Calculated properties

optB88-vdW predicts that Pt2Cd3Sn (R3m) has a volume of 22.8 Å³ per atom.

DFT-r2SCAN gives ordered CdSe$_{0.4}$Te$_{0.6}$ (I-4m2) a volume of 32.6 Å³ per atom.

CHGNet 0.3.0 (machine-learned potential) gives ordered Ba$_{0.5}$Sr$_{0.5}$TiO$_{3}$ (Fm-3m) (-1% biaxial strain in the (111) plane) a volume of 12.5 Å³ per atom.

rev-vdW-DF2 predicts that BiGeSb$_{3}$Te$_{7}$ (P3m1) has a volume of 32.0 Å³ per atom.

Measurements on unstrained FePt3 (Pm-3m) find a volume of 14.42 Å³/atom (diffraction). PET-OMat-S (machine-learned potential) predicts that FePt$_{3}$ (Cmmm) (+3% biaxial strain in the (001) plane) has a volume of 15.5 Å³ per atom.

SevenNet-l3i5+D3(BJ) (machine-learned potential) predicts that ordered Hf$_{0.25}$Ti$_{0.75}$O$_{2}$ (Cm) (+2.4% biaxial strain in the (010) plane) has a volume of 13.0 Å³ per atom.

PET-OMat-S (machine-learned potential) gives GaAlP2 (P-4m2) (-0.8% biaxial strain in the (100) plane) a volume of 20.6 Å³ per atom.

DFT-PBE predicts that CGe$_{3}$Pb$_{4}$ (Amm2) has a volume of 30.1 Å³ per atom.